{"formula": "tetragonal Re5Al3", "sg": "P4/mmm", "xc": "r2SCAN meta-GGA", "formation energy [eV per atom]": -0.21}
{"formula": "Ca7LuPd8", "sg": "Pm-3m", "case": "(211) surface", "xc": "r2SCAN meta-GGA", "surface formation energy [J m⁻²]": 0.91}
{"formula": "rhombohedral MgNiO2", "sg": "R-3m", "case": "temperature: 300, grain: 20", "xc": "HSE06 hybrid DFT", "remark": "without scattering by spins", "phonon thermal conductivity in the direction of highest conductivity at 300 K from HSE06 Boltzmann transport calculations [W m-1 K-1]": 25.55, "direction-averaged LTC in the isotopically pure limit at 300 K (phonon BTE at the HSE06 level) [W m-1 K-1]": 25.29, "HSE06 lattice thermal conductivity in the a direction at 300 K from the phonon BTE [W m-1 K-1]": 25.55, "κL along b at 300 K (BTE, HSE06) [W m-1 K-1]": 25.55, "κL along c at 300 K (HSE06, phonon BTE) [W m-1 K-1]": 20.83}
{"formula": "monoclinic PbRh2O4", "sg": "P21/m", "case": "temperature: 300, mass of: Pb, mass: 40.0", "xc": "Boltzmann equation in r2SCAN, with Pb's mass set to 40", "average lattice thermal conductivity at 300 K (BTE, r2SCAN) with the atomic mass of one element changed [W m-1 K-1]": 14.32, "largest eigenvalue of κ_lat (r2SCAN, phonon BTE, T = 300 K, one element's mass altered) [W m-1 K-1]": 20.03, "lattice thermal conductivity along the least conductive direction at 300 K (BTE, r2SCAN, one element's atomic mass modified) [W m-1 K-1]": 4.09, "ratio of κph along the most conductive direction to that along the least conductive at 300 K with one element assigned a different mass (Boltzmann transport, r²SCAN meta-GGA)": 4.89, "r2SCAN BTE isotope-pure κph at T = 300 K, averaged over directions, with one element assigned a different mass [W m-1 K-1]": 14.34, "r²SCAN BTE mode-averaged phonon linewidth normalized by frequency at 300 K with mass substitution on one element [%]": 0.93}
{"formula": "triclinic Mg2CrTa2O8", "sg": "P-1", "xc": "r2SCAN+U", "total magnetic moment per atom [μB per atom]": 0.00}
{"formula": "RbBiO3", "sg": "R-3", "xc": "r2SCAN meta-GGA", "formation energy [eV per atom]": -1.26}
{"formula": "AuSbS2", "sg": "P21/c", "xc": "Boltzmann equation in the hybrid HSE06+D3", "remark": "relaxed again to a b axis 10% shorter than its try's", "κL anisotropy (max/min) at 300 K from the HSE06 phonon BTE": 3.38, "HSE06 BTE fraction of phonon thermal conductivity arising from intermode tunneling at 300 K [%]": 7.00, "phonon ⟨Γ/ω⟩ at 300 K (HSE06, BTE) [%]": 3.40, "lowest directional lattice thermal conductivity at 300 K from the Boltzmann transport equation with HSE06 [W m-1 K-1]": 0.89, "Tr(κph)/3 at 300 K at the HSE06 level [W m-1 K-1]": 1.89}
{"formula": "Ba5Nb2O9", "sg": "I4/mmm", "xc": "r2SCAN meta-GGA", "density ρ [g/cm^3]": 6.27, "energy relative to the most stable decomposition products [meV/atom]": 11, "density of states at the Fermi level [per eV per atom]": 0.25}
{"formula": "TlAuS", "sg": "Pmma", "xc": "r2SCAN meta-GGA", "average volume per atom [Å^3/atom]": 27.0}
{"formula": "(10-10)-oriented hexagonal RbYTe2 surface", "sg": "P63/mmc", "xc": "r2SCAN meta-GGA", "surface formation energy [J m⁻²]": 0.37}
{"formula": "orthorhombic Ac2OTe4", "sg": "Amm2", "xc": "r2SCAN meta-GGA", "difference in reflectivity between polarization directions at a wavelength of 633 nm [points]": 64}
{"formula": "Li3UF6", "sg": "Cmcm", "case": "compare: mixture", "xc": "RPBE", "GGA-RPBE energy gap [eV]": 0.55}
{"formula": "rhombohedral YAuO2", "sg": "R-3m", "xc": "r2SCANh", "electronic contribution to the dielectric constant": 4.86, "lowest optical phonon frequency ω_opt(Γ) [cm-1]": 98, "highest phonon frequency at Γ with the non-analytical term correction [cm-1]": 686}
{"formula": "tetragonal barium disilicide", "sg": "I41/amd", "case": "spin-orbit: if heavy", "xc": "isotropic Eliashberg theory in r2SCAN", "superconducting critical temperature Tc from the isotropic Eliashberg equations [K]": 0.9, "lab value": "BaSi2 (P-3m1): superconducting temperature = 6.8 K (at the onset, from the electrical resistivity)"}
{"formula": "orthorhombic Mg2PbAs2", "sg": "Pnma", "xc": "r2SCAN+rVV10", "max. principal κL (300 K, BTE, r2SCAN) [W m-1 K-1]": 2.53}
{"formula": "orthorhombic Rb2RuAs2", "sg": "Ibam", "xc": "r2SCAN meta-GGA", "total magnetic moment per atom [μB per atom]": 0.00}
{"formula": "rhombohedral Ca4GeTe5", "sg": "R-3m", "xc": "r2SCAN+rVV10", "bulk modulus K [GPa]": 44}
{"formula": "InGe2As", "sg": "R3m", "case": "temperature: 300", "xc": "Boltzmann equation in PET-MAD, on a structure that the potential relaxed and DFT didn't", "MLIP-BTE fraction of phonon thermal conductivity arising from intermode tunneling at 300 K [%]": 0.38, "relative contribution of four-phonon processes to the scattering of heat-carrying modes at 300 K, from the Boltzmann transport equation with a machine-learned potential [%]": 12.0, "phonon mean free path at 50% cumulative lattice thermal conductivity at 300 K (BTE, machine-learning potential) [nm]": 197.0, "BTE-calculated a-axis lattice thermal conductivity κL at T = 300 K using a machine learning potential (MLP) [W m-1 K-1]": 20.26, "bb component of the lattice thermal conductivity tensor at 300 K (BTE with MLIP force constants) [W m-1 K-1]": 20.26, "c-axis κ_lat at 300 K from Boltzmann transport with a machine-learned force field [W m-1 K-1]": 19.23}
{"formula": "orthorhombic NiIrSi", "sg": "Pnma", "xc": "r2SCAN meta-GGA", "bulk modulus K [GPa]": 270}
{"formula": "NaCl-type cadmium selenide", "xc": "r2SCANh", "electronic contribution to the dielectric constant": 9.01, "lowest optical phonon frequency ω_opt(Γ) [cm-1]": 90, "highest phonon frequency at Γ with the non-analytical term correction [cm-1]": 182, "lab value": "CdSe (wurtzite, P63mc): electronic permittivity = 5.98 (directional average)"}
{"formula": "ZnPdO3", "sg": "P-31c", "xc": "HSE06 hybrid DFT", "calculated lowest direct bandgap [eV]": 2.54}
{"formula": "tetragonal YBiTe", "sg": "P4/nmm", "case": "spin-orbit: if heavy", "xc": "the Boltzmann equation for a metal (on r2SCAN's electron-phonon coupling, with PBEsol's spin-orbit correction)", "intrinsic (phonon-limited) resistivity ρe-ph at T = 300 K (r²SCAN plus SOC correction, if any) [μΩ·cm]": 42.76, "intrinsic (phonon-limited) resistivity along the easy transport direction at 300 K [μΩ·cm]": 29.16, "resistivity anisotropy ρ_max/ρ_min": 21.76, "electron MFP at 300 K (r²SCAN, incl. SOC correction if any) [nm]": 15.3, "Drude relaxation time at 300 K (r2SCAN, with any spin-orbit correction) [fs]": 17.0, "r2SCAN resistivity of a square wire of width 8 nm at 300 K, including any spin-orbit correction [μΩ·cm]": 95.8}
{"formula": "Cu2CdSiTeSe3", "sg": "Cm", "xc": "r2SCAN+rVV10", "bulk modulus K [GPa]": 66}
{"formula": "ZrCuSiAs-type LaZnAsO", "sg": "P4/nmm", "case": "temperature: 300", "xc": "Boltzmann equation in the hybrid HSE06", "average lattice thermal conductivity at 300 K from the Boltzmann transport equation (HSE06) [W m-1 K-1]": 6.06, "lowest principal lattice thermal conductivity κ_lat at T = 300 K with the HSE06 hybrid functional [W m-1 K-1]": 2.95, "maximum-to-minimum directional phonon thermal conductivity ratio at 300 K from HSE06": 2.6, "mean relative phonon linewidth at 300 K (HSE06) [%]": 1.9, "HSE06 BTE fraction of phonon thermal conductivity arising from intermode tunneling at 300 K [%]": 2.00}